Calculated properties

Q: What does HSE06 give for In₆RhCl₃ in R3̄c, No. 167?
A: The computed band gap is 0.00 eV.

Task: estimate the r2SCAN result for SrAu₄Cd₂ in I4/mmm, No. 139.
Answer: formation energy -0.51 eV/atom

Q: What does r2SCAN give for KRu₂As₂ in I4/mmm, No. 139?
A: The formation energy is -0.48 eV/atom.

Task: estimate the r²SCAN+U result for Ba₃CrO₅ in I4/mcm, No. 140.
Answer: density 5.81 g/cm³ and energy above competing phases -9 meV/atom

Task: estimate the r2SCAN result for Hf₃Ni₂Os₃B₂ in Cmmm, No. 65.
Answer: formation energy -0.65 eV/atom

Task: estimate the r2SCAN result for Ga₂SeS₂ in Imm2, No. 44.
Answer: electronic permittivity by r2SCAN 6.02

Task: estimate the HSE06 result for WMoTe₄ in P6̄m2, No. 187.
Answer: computed band gap 1.20 eV

Q: What does r²SCAN+rVV10 give for NaCuBe₂O₄ in C2/m, No. 12?
A: The volume is 9.9 Å³/atom.

Q: What does r²SCAN+U give for RbZnNiF₆ in Imma, No. 74?
A: The density is 4.14 g/cm³.

Q: What does r2SCAN give for Mo₉H₁₁ in R3̄m, No. 166?
A: The volume is 8.2 Å³/atom.

Q: What does r²SCAN+U give for NiCrF₆ in P3̄1c, No. 163?
A: The largest atomic moment is 1.77 μB, the magnetisation is 0.00 T and the lead of parallel spins over the best other order is -11.6 meV per magnetic atom.

Task: estimate the PBEsol+DMFT at 600 K result for LiNbO3-type FeScO₃ (double counting: following, kelvin: 600).
Answer: magnetic ions' share of the states at the poorer edge of the gap by DMFT, taken as 0 if there is no gap or a wide band sets it 46 %

Task: estimate the HSE06 result for ScAlN₂ in R3̄m, No. 166.
Answer: volume 9.8 Å³/atom

Task: estimate the r²SCAN+rVV10 result for BeP₂O₆ in C2/c, No. 15.
Answer: volume 15.5 Å³/atom
In experiments on BeP2O6 (P21/c), the volume is 11.51 Å³/atom (diffraction).

Q: What does r²SCAN+rVV10 give for LiAuO₂ in Immm, No. 71?
A: The density is 7.88 g/cm³, the energy above competing phases is 197 meV/atom and the cohesive energy is 3.63 eV/atom.

Q: What does HSE06 give for MgSc₂Se₄ in Imma, No. 74?
A: The computed least direct gap is 1.56 eV.
Measurements on MgSc2Se4 (Fd-3m) find a band gap of 2.3 eV (powder, optical absorption).

Q: What does r²SCAN+U give for NiO(OH) in P3̄m1, No. 164?
A: The formation energy is -1.01 eV/atom.
Experiment gives NiO(OH) (phase not stated) a formation enthalpy of -391.2 kJ/mol (298 K).

Task: estimate the r2SCAN result for GdBi2O4F in P2/m.
Answer: computed least direct gap 1.82 eV

Task: estimate the PBE result for Ta2Si in Pnma.
Answer: computed band gap 0.00 eV
Experimentally, Ta2Si (I4/mcm) has a band gap of 0 eV (metallic, no gap).

Q: What does r²SCAN+rVV10 give for V2OSe2 in I4/mmm?
A: The bulk modulus is 49 GPa.

Task: estimate the r2SCAN result for LiFePd₂ in P4/mmm, No. 123.
Answer: density 8.50 g/cm³, energy above competing phases -2 meV/atom, cohesive energy 3.89 eV/atom and states at Fermi level 0.31 per eV per atom

Task: estimate the r²SCAN+rVV10 result for CsTaCl₆ in R3̄, No. 148.
Answer: volume 28.2 Å³/atom

Task: estimate the r²SCAN+U result for FeUO₄ in I4₁/amd, No. 141.
Answer: density 7.46 g/cm³ and energy above competing phases 63 meV/atom

Task: estimate the r²SCAN+rVV10 result for Na₂SnSe₃ in Imm2, No. 44.
Answer: net magnetic moment 0.00 μB/atom